Computed values

Formula; Space group; System; experiment; Theory; Remark; Result
KSnS3; P-1; (010) surface; -; r2SCAN+rVV10; -; ionization potential 5.00 eV
orthorhombic CsLuCdTe₃; Cmcm, orthorhombic; -; volume = 36.40 Å³/atom (293 K, diffraction); r2SCAN+rVV10; -; volume 36.3 Å³ per atom
OsSn; P213; (211) surface; -; r2SCAN; may be polar; surface energy 1.19 J/m²
orthorhombic NaClO4; Cmcm; (201) surface; -; r2SCAN; -; surface energy 0.19 J/m²